Computed values

orthorhombic GeMg₂N₄Si in Pmn2₁ / HISS / calculated direct band gap: 4.950 eV
Sc2ZnN in Cmcm, (001) surface, 6.6 Å film / r2SCAN+D3(BJ) / electron work function: 3.47 eV
orthorhombic Ba₂CaOP₂Sr in Immm / LMBJ / calculated bandgap: 1.23 eV
Mg6VFeO8 in P4/mmm, neutral Mg vacancy (site 3 of 3), 32-atom cell / r2SCAN (remark: doubtful: the cells may differ in a second way, such as a distortion that only some of them made, so their differences needn't come from the stated change) / near-Fermi-level density of states (DOS, window half-width ≈ 0.4 eV): 0.139 states/eV per atom / spin polarization P close to the Fermi level: 13.85 %
monoclinic C₅Nb₂Ti₃ in C2/m / v2-sregTM / near-Fermi-level density of states (DOS, window half-width ≈ 0.2 eV): 0.283 states/eV per atom
rhombohedral AlMn₃Sc₂ in R3̄m / PBEsol+DMFT / largest long-lived d-shell local moment in the paramagnetic state: 0.569 μB / maximum equal-time d-shell moment: 2.124 μB / quasiparticle mass renormalization: 1.427
rhombohedral CoCuPt₂ in R3m / PET-OMat-S (machine-learned potential) / ΔE_f: -0.01 eV/atom
tetragonal MoTa₄V in P4/mmm, (101) slab, 12.1 Å thick film / mBEEF / near-Fermi-level density of states (DOS, window half-width ≈ 0.2 eV): 1.105 states/eV per atom
AuCu4 in Immm, (010) surface, 3.5 Å film / LDA / electron work function: 4.65 eV
ZnSn4 in Ccce, (110) surface, 11.3 Å film / SG4 (remark: doubtful: it includes the strain energy of another functional's geometry) / surface formation energy: 0.55 J m⁻²
cubic S₂Ti / SG4 / mean atomic volume: 18.4 Å^3/atom; vs observed: S2Ti (C2/m): volume 39.12 Å³/atom (diffraction)
monoclinic AgAl₁₅Ni₂Ti₃ in Cm / r2SCAN+rVV10 / ΔE_f: -0.15 eV/atom